compound & symmetry & system & functional & calculated band-gap energy [eV] & observed \\
\hline
BaB₂PbO₆ & R-3, rhombohedral & +1% biaxial strain in the (10-10) plane & SCAN & 2.33 & - \\
BaBi2O4 & C2/m & at 6 GPa & HSE06+D3(BJ) & 3.43 & - \\
InAlP2 & R3m & +1% biaxial strain in the (11-20) plane & GW (G0W0@HSE06) & 2.07 & In0.5Al0.5P (zincblende random alloy, F-43m): smallest direct gap = 2.6 eV (film, low-temperature optical absorption) \\
BaSrPdPtH₈ & Cm, monoclinic & - & DD-RSH-CAM & 3.31 & - \\
gadolinium orthovanadate & P4/nbm, tetragonal & -2% uniaxial strain along [110] & hybrid DFT (HSE06) & 3.75 & - \\
Na₅CuO₄ & C2/m, monoclinic & - & hybrid DFT (HSE06) & 2.43 & - \\
Li2CuBi & F-43m & - & r²SCAN+D4 & 0.00 & - \\
RuTiAl & I4mm & +6.75% shear strain between [110] and [001] & TM & 0.00 & - \\
Cu₂Te₂S & C2/m, monoclinic & +3% biaxial strain in the (001) plane & hybrid DFT (HSE06) & 0.00 & - \\
AgInSn & Pmc21 & - & TM & 0.00 & - \\
Ge₄SF₆ & R3, rhombohedral & at 3 GPa & r²SCAN+D3(BJ) & 3.12 & - \\
Mg3Zn3S4Se2 & P3m1 & - & HSEsol & 2.74 & - \\